Computed values

Q: What does PW91 give for Tl [P63/mmc] (-0.5% biaxial strain in the (0001) plane)?
A: The theoretical band gap is 0.0 eV.
When unstrained Tl (P63/mmc) is measured, the band gap is 0 eV (a metal, no gap).

Q: What does RPBE give for tetragonal Nb3Ga2 [P4/mbm]?
A: The theoretical band gap is 0.0 eV.

Q: What does PBE+D3(BJ) give for trigonal W2SSe3 [P3m1]?
A: The theoretical band gap is 0.8 eV.

Task: estimate the DFT-PBE result for SnGeC14 [P-4m2].
Answer: theoretical band gap 1.7 eV

Q: What does PBE+D3(BJ) give for orthorhombic SrSnS3 [Pnma] (+4.5% uniaxial strain along [100])?
A: The theoretical band gap is 0.8 eV.

Q: What does DFT-PBE give for tetragonal K2TaVO6 [P4/mmm] (on the lattice of K2TaNbO6) (remark: doubtful: the gap is so narrow that the bands may be crossed or inverted)?
A: The theoretical band gap is 0.1 eV.

Task: estimate the HSE06@PBE result for a two-dimensional structure of MoSSe (-0.8% uniaxial strain in its plane, at right angles to a shortest lattice vector).
Answer: theoretical band gap 2.2 eV

Q: What does PW91 give for rhombohedral Ga4PAs3 [R3m] (-3% uniaxial strain along [0001])?
A: The theoretical band gap is 0.5 eV.
Experiment gives Ga4PAs3 (alloy, F-43m) a band gap of 1.72 eV (film, photoluminescence).

Q: What does HSE06@PBE give for monoclinic InGaAlP3 [Cm] (at 2 GPa)?
A: The theoretical band gap is 2.2 eV.

Q: What does DFT (LDA) give for LaBi2O4Cl [P4/mmm] (+0.75% shear strain between [110] and [001])?
A: The theoretical band gap is 1.1 eV.
In the lab, unstrained LaBi2O4Cl (P21/c) shows a band gap of 2.79 eV (powder, optical absorption edge).

Task: estimate the hybrid DFT (HSE06) result for orthorhombic Sc3GaN4 [Cmmm] (on the lattice of Sc3InN4).
Answer: theoretical band gap 1.7 eV

Q: What does DFT-PBE give for TaW2Mo3N6 [P3m1] (+1.5% biaxial strain in the (11-20) plane)?
A: The theoretical band gap is 0.0 eV.

Task: estimate the revTPSS result for hexagonal TaNbTiN3 [P-6m2] (+2% uniaxial strain along [11-20]).
Answer: theoretical band gap 0.0 eV

Task: estimate the DFT (LDA) result for Co2ZnSn [P4/mmm] (spins ferromagnetic).
Answer: theoretical band gap 0.0 eV

Task: estimate the mBJ result for rhombohedral Zn2SnGeO6 [R3].
Answer: theoretical band gap 3.5 eV

Q: What does PBE+D3(BJ) give for tetragonal LiSbO2 [P4mm]?
A: The theoretical band gap is 1.3 eV.

Q: What does DFT-PBEsol give for tetragonal copper zinc tin sulphide [I-4] (+1.5% uniaxial strain along [001], other dimensions held) (remark: doubtful: the gap is so narrow that the bands may be crossed or inverted)?
A: The theoretical band gap is 0.1 eV.

Task: estimate the HSE06@PBE result for monoclinic InGa5N6 [Cm].
Answer: theoretical band gap 2.4 eV

Task: estimate the hybrid DFT (HSE06) result for vacancy-ordered double perovskite cesium titanium(IV) chloride (at 6 GPa).
Answer: theoretical band gap 3.5 eV
When Cs2TiCl6 (Fm-3m) is measured, the optical gap is 2.54 eV (film, optical absorption onset).

Task: estimate the optB88-vdW result for monoclinic ZrHfSiO6 [P2] (at 1 GPa).
Answer: theoretical band gap 4.6 eV

Q: What does hybrid DFT (HSE06) give for hexagonal AlBN2 [P-6m2] (at 2 GPa)?
A: The theoretical band gap is 3.4 eV.

Task: estimate the DFT-PBE result for monoclinic CrFeAlSb [P2_1] (+2% uniaxial strain along [001], other dimensions held).
Answer: theoretical band gap 0.0 eV

Q: What does hybrid DFT (HSE06) give for a two-dimensional structure of cadmium dichloride (-1% biaxial strain in its plane)?
A: The theoretical band gap is 5.5 eV.

Q: What does DFT (r2SCAN) give for LaZnPO [P4/nmm] (-0.5% biaxial strain in the (100) plane)?
A: The theoretical band gap is 0.9 eV.
In the lab, unstrained LaZnPO (P4/nmm) shows a band gap of 1.5 eV (approximate).

Task: estimate the HSE06@PBE result for tetragonal GaAl3N4 [P-4m2] (-3.6% biaxial strain in the (110) plane).
Answer: theoretical band gap 4.3 eV
In the lab, Al0.75Ga0.25N (alloy, wurtzite, P63mc) shows a band gap of 5.25 eV (film, 300 K, deep-UV photoluminescence).

Task: estimate the PBE0@PBE result for a two-dimensional structure of molybdenum(IV) telluride.
Answer: theoretical band gap 2.3 eV

Q: What does DFT (r2SCAN) give for monoclinic Ir2Pt2GeSi3 [Pm] (+3% uniaxial strain along [100], other dimensions held)?
A: The theoretical band gap is 0.0 eV.

Q: What does HSE06@PBE give for fluorite calcium difluoride?
A: The theoretical band gap is 9.5 eV.
Experiment gives it a band gap of 12.5 eV.

Task: estimate the HSE06@PBE result for W2SeTe3 [P3m1].
Answer: theoretical band gap 1.1 eV

Q: What does B3LYP give for Hg3S2Se [P3m1] (on the lattice of Cd3S2Se)?
A: The theoretical band gap is 0.0 eV.

Task: estimate the DFT (r2SCAN) result for Cd2SSe [Cm].
Answer: theoretical band gap 1.3 eV

Task: estimate the HSE06@PBE result for a two-dimensional structure of HfSSe (+0.8% uniaxial strain along a shortest lattice vector).
Answer: theoretical band gap 1.5 eV